DFT results

When PdSeS (space group #29) is calculated with revTPSS, the volume per atom is 21 Å³ per atom.
We ran MACE-MPA-0+D3(BJ) (machine-learned potential) on ordered CdSe0.5Te0.5 (space group #160) and found that its volume per atom is 32 Å³ per atom.
We ran DFT (PBE) on ordered W0.8Mo0.2 (space group #69) and found that its volume per atom is 16 Å³ per atom.
We ran DFT (PBEsol) on ScInGa2Al4O12 (space group #6) and found that its volume per atom is 10 Å³ per atom.
We ran DFT-LDA on AlBN2 (space group #115) and found that its volume per atom is 8 Å³ per atom.
We ran DFT (PBEsol) on Hf2NbN3 (space group #71) and found that its volume per atom is 11 Å³ per atom.
When As2PN5 (space group #8) is calculated with DFT (PBEsol), the volume per atom is 11 Å³ per atom.
When cubic InP (space group #216) is calculated with AM05, the volume per atom is 26 Å³ per atom. When it is measured, the volume is 25.27 Å³/atom (diffraction).
We ran GFN1-xTB (tight binding) on ordered Sn0.0625Ge0.0625Si0.875 (space group #8) and found that its volume per atom is 23 Å³ per atom.
When Cd10SeSTe8 (space group #6) is calculated with PET-OMAD-S (machine-learned potential), the volume per atom is 33 Å³ per atom.
When 3R-MoS2 (space group #160) is calculated with PBE+D3(BJ), the volume per atom is 17 Å³ per atom. Experimentally, it has a volume of 17.61 Å³/atom (diffraction).
When Mg3Sn (space group P63/mmc) is calculated with DFT-LDA, the volume per atom is 21 Å³ per atom.